- wurtzite beryllium oxide (P63mc, hexagonal): GLLB-SC calculated band gap Eg 11.31 eV; vs measured: band gap = 10.6 eV (wurtzite)
- BaAu2PbTe4 (I222, orthorhombic): HSE06 calculated band gap Eg 0.17 eV
- Cd2Be3S3Se2 (Imm2, orthorhombic): evGW0@PBEsol calculated band gap Eg 2.91 eV
- KGdTe2 (R-3m, rhombohedral), +0.8% [0001] uniaxial strain: r2SCAN+SOC calculated band gap Eg 0.98 eV
- zinc silicon nitride (I-42d, tetragonal), +3% biaxial strain in (110), no Poisson relaxation: mBEEF calculated band gap Eg 3.32 eV
- InAl3P3As (P3m1, trigonal), constrained to the InGa3P3As lattice: HSE06 calculated band gap Eg 2.11 eV
- Cs2NaYBr6 (Fm-3m, cubic), constrained to the Cs2NaYCl6 lattice: WC calculated band gap Eg 4.05 eV
- Li4CuNBrCl (Imm2, orthorhombic): LDA calculated band gap Eg 1.02 eV